ordered Sn0.5Si0.5O2 (P2, no. 3) (+0.8% biaxial strain in the (010) plane) was studied in r²SCAN, where its mean electron mass equals 0.48 m_e. Within r²SCAN, Cs2HgS2 (Pbam) is found to have a calculated band gap of 2.7 eV. Within PET-OMAD-S (machine-learned potential), PtAuNi2Si2 (P3m1) is found to have a volume of 14 Å³/atom. TiSiC2 (P3m1, no. 156) (+1.2% biaxial strain in the (0001) plane) was studied in HSE06, where its calculated smallest direct gap equals 1.718 eV. Within SCAN, Al4NiRhRu2 (R-3m, no. 166) is found to have a calculated band gap of 0.0 eV. ZnBa2S3 (Pnma, no. 62) (-1.5% biaxial strain in the (001) plane, other dimensions held) was studied in GGA-PBE, where its mean distance to the nearest neighbour equals 2.632 Å, its shortest distance from Zn to its first shell of neighbours equals 2.329 Å and its longest distance from Zn to its first shell of neighbours equals 2.455 Å. Within LDA, SnGeS2 (Cm) (-1.5% biaxial strain in the (001) plane) is found to have an energy relative to the unstrained cell of 2.588 meV/atom and a mean in-plane stress, positive in tension of -1.256 GPa. A freestanding sheet of SnZrS4 was studied in HSE06, where its calculated band gap equals 1.2 eV. Within SevenNet-l3i5 (machine-learned potential), CoCdO2 (Pmmm, no. 47) is found to have a volume of 12 Å³/atom. Within SevenNet-l3i5+D3(BJ) (machine-learned potential), niobia (P2/m, no. 10) is found to have an energy of formation of -2.5 eV/atom. As measured, Nb2O5 (P2/m) has a formation enthalpy of -454 kcal/mol (high-temperature form, 298 K). Within LDA, zinc-blende InAs (F-43m) is found to have a bulk modulus of 59 GPa. When it is measured, the bulk modulus is 58 GPa (cubic). MoHf4N5 (R-3m, no. 166) was studied in MACE-MPA-0 (machine-learned potential) (remark: without LO-TO splitting), where its top optical phonon equals 470 cm-1. B2 titanium nickelide (Pm-3m, no. 221) was studied in PET-OMat-S (machine-learned potential), where its volume equals 14 Å³/atom. As measured, TiNi (P21/m) has a volume of 13.68 Å³/atom (diffraction). NbSnS2Se2 (P-6m2, no. 187) (at 1.5 GPa) was studied in PBE+D3(BJ), where its density of states within about 0.2 eV of the Fermi level equals 0.491 states/eV per atom. Within PBEsol+D3, ordered GaTe0.5Se0.5 (P3m1, no. 156) (P3m1 order with 10% unlike pairs) (remark: doubtful: it includes the strain energy of another functional's geometry) is found to have an energy relative to the P3m1 order with 40% unlike pairs of 0.804 meV/atom. Within PET-OMAD-S (machine-learned potential), B2 LaMg (-1% biaxial strain in the (001) plane) is found to have a lowest optical phonon at the zone centre (negative if imaginary) of 191.1 cm⁻¹. Within PBE+D3(BJ), Sn3Cd3Zn2O8 (P4mm, no. 99) (at 3 GPa) is found to have a volume of 14 Å³/atom. Within r²SCAN, PtCo3GeSi3 (Pm) is found to have a density of states at the Fermi level of 0.281 states/eV per atom. BaLiAgGeSe4 (I-4) (+2% uniaxial strain along [001]) was studied in r²SCAN, where its lowest optical phonon at the zone centre (negative if imaginary) equals 37.26 cm⁻¹. CoY2SrO5 (Immm, no. 71) (+2.4% biaxial strain in the (001) plane, other dimensions held) was studied in GGA-PBEsol, where its mean distance to the nearest neighbour equals 2.199 Å, its shortest distance from O to its first shell of neighbours equals 1.855 Å and its longest distance from O to its first shell of neighbours equals 2.413 Å. zincblende tantalum(IV) carbide (at 3 GPa) was studied in SevenNet-0 (machine-learned potential), where its shear modulus (Hill average) equals 36.44 GPa, its Young's modulus (Hill average) equals 103.8 GPa and its enthalpy relative to the rocksalt structure equals 542.8 meV/atom. When TaC (Fm-3m) at ambient pressure is measured, the shear modulus is 216 GPa (room-temperature experiment of Brown et al. 1966) and the Young's modulus is 550 GPa. Zn2Pd2Sm (I4/mmm, no. 139) was studied in r²SCAN, where its density of states within about 0.2 eV of the Fermi level equals 0.981 states/eV per atom, its spin polarisation near the Fermi level equals 68.19 % and its largest spin moment on one atom equals 5.415 μB. PtRu11 (Pmm2, no. 25) was studied in GFN1-xTB (tight binding), where its volume equals 14 Å³/atom. Li3Cu3PAs (P3m1) (+2% uniaxial strain along [1-100]) was studied in GGA-PBEsol, where its lattice constant a equals 4.117 Å, its lattice constant c equals 7.442 Å, its density equals 4.902 g/cm³, its mean distance to the nearest neighbour equals 2.394 Å, its shortest distance from As to its first shell of neighbours equals 2.381 Å and its longest distance from As to its first shell of neighbours equals 2.753 Å. Within GGA-PBEsol, ordered Sn0.4375Si0.5625 (P3m1, no. 156) is found to have a density of states within about 0.4 eV of the Fermi level of 0.281 states/eV per atom. Within GGA-PBEsol, ordered Ge0.125Si0.875 (R3, no. 146) (-0.5% biaxial strain in the (0001) plane) is found to have a volume of 18 Å³/atom. Within LDA, a freestanding sheet of indium(II) selenide is found to have a mean in-plane Young's modulus of the sheet of 52.67 N/m. Within GGA-PBE, AlGa6P2As5 (Cm, no. 8) (+1% uniaxial strain along [100]) is found to have an energy relative to the unstrained cell of 0.552 meV/atom and a uniaxial stress, positive in tension of 0.845 GPa. Within GGA-PBEsol, ordered Cd0.5Mg0.5Pt2 (P-6, no. 174) is found to have an energy of formation of -0.4 eV/atom. A freestanding sheet of molybdenum(IV) sulfide (-0.5% uniaxial strain along a shortest lattice vector) was studied in GGA-PBE, where its calculated smallest direct gap equals 1.706 eV. Rh2LaAs2 (P4/nmm, no. 129) (-0.75% biaxial strain in the (001) plane) was studied in r²SCAN, where its density of states within about 0.2 eV of the Fermi level equals 0.600 states/eV per atom, its energy relative to the unstrained cell equals 1.188 meV/atom and its mean in-plane stress, positive in tension equals -1.263 GPa. Within r²SCAN, ordered Hf0.5Ti0.5O2 (Pc, no. 7) (remark: doubtful: it includes the strain energy of another functional's geometry) is found to have an energy of formation of -3.6 eV/atom. As measured, HfTiO4 (orthorhombic alpha-PbO2 type, disordered, Pbcn) has a formation enthalpy of -2034 kJ/mol (powder, 298 K, oxide-melt solution calorimetry with tabulated oxide enthalpies).